Computed values

Crystal & Space group & System & experiment & Functional & Remark & Mean atomic volume [Å^3/atom] \\
\hline
Sc2S & P63mc & - & - & r2SCAN meta-GGA & - & 21 \\
SiH3BrClF & Pnma & - & - & PET-MAD-S 1.6+D3(BJ) (machine-learned potential) & - & 19 \\
Ge6Se5Te & C2/m & - & - & MS2 & - & 22 \\
cubic Laves phase Cr$_{2}$Ti & - & at 12 GPa & Cr2Ti (P63/mmc) at ambient pressure: volume 14.05 Å³/atom (diffraction) & r2SCAN meta-GGA & - & 12 \\
NaAg2VS3Se & Cm & - & - & DFT (PBEsol) & - & 30 \\
tetragonal FeYB & P4/nmm, No. 129 & at 8 GPa & - & PET-OMat-S (machine-learned potential) & doubtful: it relaxed to a cell whose proportions differ from the given one's by over 8% & 15 \\
rhombohedral TiSi$_{4}$C$_{5}$ & R3m, No. 160 & - & - & PET-OMat-S (machine-learned potential) & - & 11 \\
elemental silver (Ag) & - & - & volume 17.05 Å³/atom (293 K, diffraction) & DFT (PBEsol) & - & 17 \\
orthorhombic Al$_{2}$YLaO$_{6}$ & Imm2, No. 44 & at 9 GPa & - & r2SCAN meta-GGA & - & 10 \\
rhombohedral CdPb$_{3}$Se$_{2}$Te$_{2}$ & R$\bar{3}$m, No. 166 & +1.5% biaxial strain in the (11-20) plane & - & GFN1-xTB (tight binding) & - & 28 \\
monoclinic BiLa$_{4}$As$_{2}$Te & P2/m, No. 10 & - & - & PET-MAD-S 1.6 (machine-learned potential) & - & 32 \\
tetragonal Sn$_{2}$Al$_{4}$FeSc$_{2}$ & I4/mmm, No. 139 & - & - & HSE06 hybrid DFT & - & 19 \\
trigonal Ga$_{3}$B$_{3}$As$_{4}$Bi$_{2}$ & P3m1, No. 156 & +3% uniaxial strain along [11-20] & - & r2SCAN meta-GGA & - & 21 \\
Ag3CuBr8 & R-3m & at 1 GPa & - & MACE-MPA-0 (machine-learned potential) & - & 26 \\
orthorhombic lead disulfide (PbS$_{2}$) & Pnma, No. 62 & - & - & MACE-MPA-0 (machine-learned potential) & doubtful: it relaxed to a cell whose proportions differ from the given one's by over 8% & 27 \\
Sn5STe4 & Imm2 & at 8 GPa & - & SG4 & - & 26 \\